PET-OMat-S (machine-learned potential) predicts that CuBiTeSe (Pmc21) (+2% biaxial strain in the (100) plane) has a mean atomic volume of 29.5 Å³/atom.
DFT (PBEsol) gives Ba3Pb2O7 (#139) a mean atomic volume of 16.7 Å³/atom.
DFT (PBE) gives NaLiTaNbO6 (#146) a mean atomic volume of 11.7 Å³/atom.
DFT (PBE) predicts that SrAl2Si2 (P-3m1) (+3% biaxial strain in the (0001) plane) has a mean atomic volume of 23.8 Å³/atom.
PET-OMat-S+D3(BJ) (machine-learned potential) predicts that MnHg2S3 (#119) (+0.5% (100) biaxial strain) has a mean atomic volume of 24.3 Å³/atom.
PET-OMAD-S (machine-learned potential) predicts that PtH4 (#109) has a mean atomic volume of 7.9 Å³/atom.
PET-OMat-S (machine-learned potential) gives Au2PbS3 (#9) (uniaxial strain ε = +0.5% along [010]) (remark: doubtful) a mean atomic volume of 35.4 Å³/atom.
r2SCAN+D3(BJ) gives NbMo3Se8 (#25) (-0.75% (001) biaxial strain) a mean atomic volume of 20.5 Å³/atom.
SevenNet-l3i5 (machine-learned potential) predicts that HfSnO4 (#14) (uniaxial strain ε = +3% along [001]) has a mean atomic volume of 12.8 Å³/atom.
PET-MAD-S 1.6 (machine-learned potential) predicts that NaAsNF (R3m) has a mean atomic volume of 12.8 Å³/atom.
Buckingham (force field) predicts that TiO2-II (Pbcn) (+3% biaxial strain in the (010) plane) has a mean atomic volume of 10.4 Å³/atom. As measured, unstrained TiO2 (P42/mnm) has a volume of 10.41 Å³/atom (diffraction).
DFT (PBEsol) gives Li2SrMgAsPO8 (#143) a mean atomic volume of 11.1 Å³/atom.